We ran GGA-PBEsol on Bi1 O2 Sc2 (I4/mmm) and found that its atomic volume is 16.7 Å3/atom.

As measured, unstrained C (Fd-3m) has a volume of 5.67 Å³/atom (293 K, diffraction). When C (R-3m) (under uniaxial strain of +1.2% in the [0001] direction) is calculated with rVV10, the atomic volume is 9.2 Å3/atom.

When Au1 In1 Li1 Sc1 (F-43m) is calculated with PET-OMat-S (machine-learned potential), the atomic volume is 18.3 Å3/atom.

When Zr4P2Se3S (Pm) is calculated with rVV10, the atomic volume is 22.5 Å3/atom.

We ran r²SCAN on B2 Cu2 S1 Se2 Te1 (C2) and found that its atomic volume is 17.2 Å3/atom.

When Ge6SiC (P3m1) (-0.75% biaxial strain in the (0001) plane) is calculated with HSE, the atomic volume is 19.5 Å3/atom.

We ran r²SCAN on LuCoBN (P4/nmm) and found that its atomic volume is 10.6 Å3/atom.

We ran r²SCAN on Au2 Er1 Ga2 Sr1 (P-3m1) and found that its atomic volume is 22.7 Å3/atom.

We ran rSCAN on ZrPtAl (P-62m) (remark: doubtful: it relaxed to a cell whose proportions differ from the given one's by over 8%) and found that its atomic volume is 17.7 Å3/atom.

We ran PET-MAD-S 1.6 (machine-learned potential) on Sb1 Sc4 Te4 (C2/m) and found that its atomic volume is 28.1 Å3/atom.

We ran DFT-LDA on Ca1 Si1 Sn1 Zn2 (I-4m2) and found that its atomic volume is 19.7 Å3/atom.

We ran PET-OMAD-S (machine-learned potential) on Ag1 Cu1 In1 (I4mm) and found that its atomic volume is 16.5 Å3/atom.

When Ba1 Pb1 Pd1 Si2 (I4mm) is calculated with DFT-LDA, the atomic volume is 22.1 Å3/atom.

When Ag1 Ga1 Sn1 Y1 (Pmmm) is calculated with r²SCAN+rVV10, the atomic volume is 21.1 Å3/atom.

We ran HSEsol on ZnCo2In (P4/mmm) and found that its atomic volume is 12.7 Å3/atom.

When Cu1 Pb1 Sb1 (P213) is calculated with GGA-PBEsol, the atomic volume is 23.1 Å3/atom.

When Cd2 Pb2 S1 Se1 Te2 (Pm) is calculated with DFT-LDA, the atomic volume is 26.2 Å3/atom.

When BaYLiAg (I4/mmm) is calculated with HSE, the atomic volume is 30.4 Å3/atom.

When Sc2GeS (R-3m) is calculated with r²SCAN, the atomic volume is 19.5 Å3/atom.

In experiments on unstrained SnTe (Fm-3m), the volume is 31.11 Å³/atom (diffraction). We ran HISS on rock-salt SnTe (Fm-3m) (-0.75% uniaxial strain along [001]) and found that its atomic volume is 32.3 Å3/atom.

When Pb2Sn2SeSTe2 (Pm) is calculated with SOGGA11, the atomic volume is 28.6 Å3/atom.

We ran PET-OMat-S+D3(BJ) (machine-learned potential) on Cd6SeS5 (P-62m) and found that its atomic volume is 20.8 Å3/atom.

In the lab, unstrained Ag3 P1 S4 (Pmn21) shows a volume of 21.32 Å³/atom (diffraction). When Ag3 P1 S4 (Pmn21) (+0.5% isotropic strain within the (100) plane) is calculated with r²SCAN+D4, the atomic volume is 21.1 Å3/atom.

When Ca2 F2 S1 (I4/mmm) is calculated with r²SCAN+D4, the atomic volume is 16.3 Å3/atom.